PbLa$_2$O$_4$ in Cmcm was studied in TASK, where its directionally averaged hole effective mass (harmonic mean) equals 1.212 mₑ.
BaSrLuFeO$_6$ in F$\bar{4}$3m was studied in MACE-MPA-0 (machine-learned potential) (remark: without LO-TO splitting), where its highest phonon wavenumber at q = 0 (without LO–TO splitting) equals 599 cm-1.
KBaBi in P$\bar{6}$2m was studied in r²SCAN, where its ρ equals 4.979 g/cm^3, its average distance from each atom to its closest neighbor equals 3.586 angstrom, its cell length a equals 9.159 angstrom, its length of lattice vector c equals 5.309 angstrom and its avg. NN distance at the Bi site (9 neighbors) equals 3.679 angstrom.
Within r²SCAN, Ca$_3$Mn$_2$N$_4$ in C2/m (spins alternating (010) planes) is found to have a computed E$_g$ of 0.00 eV.
Sn$_3$GeSi$_{10}$ in R3m was studied in LDA, where its formation enthalpy equals 0.11 eV atom⁻¹.
Within EAM (force field), Pt$_4$Ag$_3$ in R3 is found to have an elastic tensor component C$_{44}$ of 52.52 GPa, a Poisson's ratio ν$_H$ in the Hill approximation of 0.377, a longitudinal acoustic velocity (polycrystalline average) of 4.184 km s⁻¹, a speed of sound (shear waves, polycrystal) of 1.861 km s⁻¹ and a Debye characteristic temperature from elastic data of 252.6 K.
Within PET-OMat-S (machine-learned potential), Ti$_2$WRu$_4$Co in C2/m is found to have a formation enthalpy of -0.12 eV atom⁻¹.
Within GGA-PBEsol, Fe$_3$CoNi$_4$ in C2/m (on the lattice of Fe3CoPd4) is found to have a max. atomic spin moment m$_s$ of 2.888 Bohr magnetons.
A freestanding sheet of SnGeS$_3$ (+3% biaxial strain in its plane) was studied in r²SCAN, where its average distance from each atom to its closest neighbor equals 2.295 angstrom, its height difference Δz between the highest and lowest atoms equals 6.988 angstrom, its distance from sulfur to the closest atom in its first coordination shell equals 2.199 angstrom and its distance from S to its farthest first-shell neighbor equals 2.254 angstrom.
α-CO in P2$_1$3 (-3.6% uniaxial strain along [001], other dimensions held) was studied in HSE06+D3, where its strong optical absorption onset E$_{onset}$ at 10 μm⁻¹ equals 7.934 eV, its optical reflectivity at a wavelength of 589 nm equals 2.271 %, its optical constant n at 589 nm equals 1.355, its 589 nm extinction coefficient equals 0.000, its optical constant n at 193 nm equals 1.476 and its 193 nm extinction coefficient equals 0.000. In experiments on CO (P213), the refractive index is 1.3 (film, at 632.8 nm, 20 K, laser interferometry).
CoNi$_2$ in C2/m (-2% uniaxial strain along [010]) was studied in GGA-PBEsol, where its computed E$_g$ equals 0.00 eV.
Within GGA-PBEsol, monoclinic MgIn2SeSTe2 in Pc, No. 7 is found to have a formation enthalpy of -0.57 eV atom⁻¹.
In$_3$Bi$_3$Te$_5$Se in Cm was studied in PET-OMAD-S (machine-learned potential), where its bulk modulus B equals 30 GPa.
Co$_6$NiTa$_2$Sn$_2$ in P3m1 was studied in BEEF-vdW, where its average volume per atom equals 14.1 Å³/atom.
Within PBEsol+D3(BJ), BaCaP in P4/nmm (remark: without LO-TO splitting) is found to have a highest phonon wavenumber at q = 0 (without LO–TO splitting) of 258 cm-1.
B5P2AsSb2 in R3m was studied in PET-MAD-S 1.6 (machine-learned potential), where its arithmetic mean of the Voigt and Reuss shear moduli equals 109.1 GPa, its Young's modulus E in the Hill approximation equals 257.0 GPa, its elastic tensor component C$_{11}$ equals 286.1 GPa, its elastic tensor component C$_{12}$ equals 63.59 GPa, its elastic tensor component C$_{13}$ equals 40.94 GPa and its elastic tensor component C$_{33}$ equals 332.6 GPa.
Within GGA-PBEsol, Ca$_2$ScNbO$_6$ in Fm$\bar{3}$m is found to have an average volume per atom of 12.7 Å³/atom.
Within rev-vdW-DF2, AuCl3 in P21/c (+1% biaxial strain in the (001) plane) is found to have an energy relative to the unstrained structure of 0.053 meV per atom and a mean in-plane stress (negative in compression) of 0.140 GPa.
Mn$_2$SbN in P$\bar{6}$m2 was studied in HSE (remark: not the ground state), where its computed E$_g$ equals 0.00 eV.
Within r²SCAN, Ta$_2$FeSi$_2$ in P4/mbm is found to have an average volume per atom of 14.1 Å³/atom.
CaZnO2 in Pmmn (+1.2% biaxial strain in the (001) plane) was studied in PET-OMAD-S (machine-learned potential), where its average volume per atom equals 11.7 Å³/atom.
Within GGA-PBEsol, Np$_2$Ni$_2$In in P4/mbm (+3.6% uniaxial strain along [110], other dimensions held) (remark: not the ground state) is found to have a net magnetization of 1.44 μB/atom.
Hf$_3$Zr$_3$CoSb$_2$ in P$\bar{6}$2m was studied in GGA-PBEsol, where its average volume per atom equals 20.3 Å³/atom.
Within MACE-MPA-0 (machine-learned potential), Pd8Al in I4/mmm (at 1.5 GPa) is found to have an average volume per atom of 15.1 Å³/atom.
Ni$_8$Mg in I4/mmm was studied in MACE-MPA-0 (machine-learned potential) (remark: without LO-TO splitting), where its highest phonon wavenumber at q = 0 (without LO–TO splitting) equals 316 cm-1.
Within r²SCAN, BaPdO3 in P63/mmc is found to have an average volume per atom of 14.8 Å³/atom.
InAl6P6Sb in R3m was studied in PET-OMAD-S (machine-learned potential), where its arithmetic mean of the Voigt and Reuss shear moduli equals 35.01 GPa, its Young's modulus E in the Hill approximation equals 90.72 GPa, its elastic tensor component C$_{11}$ equals 124.3 GPa, its elastic tensor component C$_{12}$ equals 51.59 GPa, its elastic tensor component C$_{13}$ equals 42.52 GPa and its elastic tensor component C$_{33}$ equals 144.9 GPa.
Within MACE-MPA-0 (machine-learned potential), LaZnSbS in R-3m is found to have a formation enthalpy of -1.15 eV atom⁻¹.
CuNCO in P2$_1$/m (-1.5% biaxial strain in the (001) plane) was studied in TASK, where its computed lowest direct bandgap equals 3.891 eV.
Pd$_2$BiTe$_3$ in P$\bar{3}$m1 was studied in HSE, where its average DOS within approximately ±0.4 eV of the Fermi level equals 0.415 states/eV per atom.
Within DD-RSH-CAM, Cs$_2$AuP in Cmcm is found to have a computed E$_g$ of 1.67 eV.
Y3NiZn2Al3 in P-62m (-2% uniaxial strain along [0001]) was studied in GGA-PBEsol, where its average DOS within approximately ±0.2 eV of the Fermi level equals 0.649 states/eV per atom, its energy relative to the unstrained structure equals 0.757 meV per atom and its uniaxial stress σ (positive in tension) equals -0.559 GPa.